Computed values

S₄Te₂Ti₃ in #164, -1.5% biaxial strain in the (0001) plane | rev-vdW-DF2 | volume: 20.9 Å³ per atom
C15 Co₂Zr, +1.5% biaxial strain in the (001) plane | HSE12 | volume: 13.3 Å³ per atom [experiment: unstrained Co2Zr (Fd-3m): volume 13.89 Å³/atom (diffraction)]
rorisite (CaClF), -2.4% biaxial strain in the (001) plane | PET-OMAD-S (machine-learned potential) | volume: 16.5 Å³ per atom [experiment: unstrained CaClF (P4/nmm): volume 17.23 Å³/atom (diffraction)]
NbTa₂W₈ in #12, at 1.5 GPa | PBEsol | volume: 16.1 Å³ per atom